Calculations on WPt2Ni2 in C2/m with mBEEF yield an average DOS within approximately ±0.2 eV of the Fermi level of 0.697 states/eV per atom.
Calculations on ordered Be$_{2}$Zr$_{0.5}$Ti$_{0.5}$ in #71 with r²SCAN yield a mean atomic volume of 13 Å³/atom.
With r2SCAN+SOC, we obtain for Al$_{2}$Hg$_{2}$MgBa in #164 a mean atomic volume of 25 Å³/atom.
With r2SCAN+D3(BJ), we obtain for 3R-TaS$_{2}$ (-3% strain applied along the [0001] axis) an average DOS within approximately ±0.2 eV of the Fermi level of 0.750 states/eV per atom, an average Fermi velocity of 2.709 10⁵ m/s, an elastic strain energy of 3.261 meV/atom and a uniaxial stress (+ tensile, − compressive) of -1.966 GPa.
With GGA-PBEsol, we obtain for WGe$_{2}$ in #139 (-1% strain applied along the [110] axis) a wavenumber of the lowest-lying optical phonon at the Brillouin zone centre (negative if imaginary) of 169.5 cm^-1.
With GGA-PBEsol, we obtain for AgWNbTi in #47 a bulk modulus B of 190 GPa.
With HSE06+D3, we obtain for ZnPS$_{3}$ in #148 a theoretical band gap of 3.3 eV. In the lab, ZnPS3 (C2/m) shows an optical gap of 3.3 eV (taking the gap as direct, at room temperature, from a Tauc plot of absorption, on a single crystal).
With LDA, we obtain for YAgSSe in #160 an electron band mass of 1.01 m_0.
With rMS-RPBEl, we obtain for AgZn$_{5}$Au$_{2}$La$_{4}$ in #42 (remark: doubtful: it includes the strain energy of another functional's geometry) a mixing energy relative to La$_{2}$AuAg$_{3}$ and La$_{2}$AuZn$_{3}$ in the Pmm2 structure of -8.455 meV/atom.
With HSE06, we obtain for Co2MnNiB2 in Fmm2 a mean atomic volume of 9 Å³/atom.
Calculations on InCo$_{3}$N in #221 with rMS-RPBEl yield a magnetic moment of 0.6 μ_B/atom.
Calculations on Ti$_{4}$SbN$_{2}$S in #187 (in the Ti$_{4}$AsN$_{2}$S lattice) with optB88-vdW yield an average DOS within approximately ±0.2 eV of the Fermi level of 0.404 states/eV per atom.